DFT results

Calculations on InMn2AlSn2 intermetallic in P4mm (ferromagnetic order) with DFT (PBE) yield a formation enthalpy of 0.04 eV per atom. With SevenNet-0+D3(BJ) (machine-learned potential), we obtain for the strontium barium zirconium oxide SrBaZr2O6 in Amm2 (remark: without LO-TO splitting) a highest phonon wavenumber at q = 0 (without LO–TO splitting) of 758 cm^-1. Calculations on the zirconium molybdenum nitride ZrMoN2 in R-3m with DFT (PBE) yield a density of states within about 0.2 eV of the Fermi energy of 0.534 states/eV per atom and an average Fermi velocity of 4.866 10⁵ m/s. With HSE06@PBE, we obtain for SnCdSi2O6 in C2/c a calculated minimum direct band gap of 4.191 eV. Calculations on IrCu6Al intermetallic in R-3m with SevenNet-l3i5 (machine-learned potential) yield a formation enthalpy of 0.03 eV per atom. With r2SCAN meta-GGA, we obtain for MgZnO2 in Pmc21 (+1% uniaxial strain along [100]) a wavenumber of the lowest-lying optical phonon at the Brillouin zone centre (negative if imaginary) of 101.5 cm^-1, a mean high-frequency relative permittivity of 3.394 and a long-wavelength refractive index n∞ averaged over polarisation directions of 1.842. With MACE-MPA-0+D3(BJ) (machine-learned potential), we obtain for rutile GeO2 in P42/mnm (under 8 GPa) an elastic stiffness c44 of 155.7 GPa. Experimentally, GeO2 (P42/mnm) at ambient pressure has a C44 of 161.5 GPa (single crystal, ultrasonics). With DFT-LDA, we obtain for wurtzite CdS a compression modulus of 67 GPa. As measured, CdS (P63mc) has a bulk modulus of 59 GPa (hexagonal, 293 K, polycrystal average from single-crystal data).